compound & space group & case & experiment & theory & remark & result \\
\hline
Ag3Sn & Amm2 & - & Ag3Sn (Pmmn): volume = 18.49 Å³/atom (diffraction) & DFT (r2SCAN) & - & cell volume per atom 19.0 Å^3/atom \\
orthorhombic perovskite cadmium hafnate(112) surface & - & - & - & DFT (r2SCAN) & - & surface energy 1.39 J/m2 \\
Hf6In3N4(0001) surface & P-6m2 & slab: large & - & the study of adsorption in BEEF-vdW (on RPBE's structures) & - & BEEF-vdW error estimate for E_ads(H) 0.10 eV \\
MnPd15S16 & C2/m & - & - & DFT (r2SCAN) & the magnetic order is undecided & magnetic moment 0.13 Bohr magnetons per atom \\
B10N4O9 & P-6 & start: r²SCAN & - & GW (G₀W₀@r2SCAN) & - & calculated band gap 7.20 eV \\
Bi2Ge11Hf24O96Zr11 & P1 & - & - & DFT (r2SCAN) & - & density 8.41 g cm⁻³; formation energy with respect to competing phases 26 meV/atom; energy of cohesion 6.92 eV per atom \\
CF6O2Te & P2/m & - & - & r2SCAN+rVV10 & - & density 3.43 g cm⁻³; energy of cohesion 4.08 eV per atom \\
Ba3Al3As5 & R-3c & - & volume = 29.11 Å³/atom (200 K, diffraction) & r2SCAN+rVV10 & - & cell volume per atom 29.1 Å^3/atom \\
Cs2SiTe3 & P42/m & - & - & r2SCAN+rVV10 & - & magnetic moment 0.00 Bohr magnetons per atom \\
Al4Mo31Rh5 & P4/nmm & - & - & DFT (r2SCAN) & - & density 9.83 g cm⁻³; formation energy with respect to competing phases 41 meV/atom; energy of cohesion 5.60 eV per atom; total DOS at the Fermi energy 0.56 per eV per atom \\
Ac3GeS2 & Pmma & - & - & DFT (r2SCAN) & - & bulk modulus K 64 GPa \\
BeS2Zn & Pmc2_1 & - & - & DD-RSH-CAM with spin-orbit coupling & - & calculated lowest direct band-to-band transition energy minus band gap in DD-RSH-CAM 0.10 eV \\
Al17Co7Ti6 & Fm-3m & - & - & DFT (r2SCAN) & - & magnetic moment 0.00 Bohr magnetons per atom \\
Ge6Mo5Si6Tc & P2/c & - & - & DFT (r2SCAN) & - & modulus of rigidity (G) 158 GPa; elastic modulus 373 GPa \\
C5TiW4(10-12) surface & P6_3/mmc & - & - & DFT (r2SCAN) & - & surface energy 3.77 J/m2 \\
LaLiO6TaY & Pc & - & - & DFT (r2SCAN) & - & density 6.84 g cm⁻³; formation energy with respect to competing phases 42 meV/atom; energy of cohesion 6.86 eV per atom \\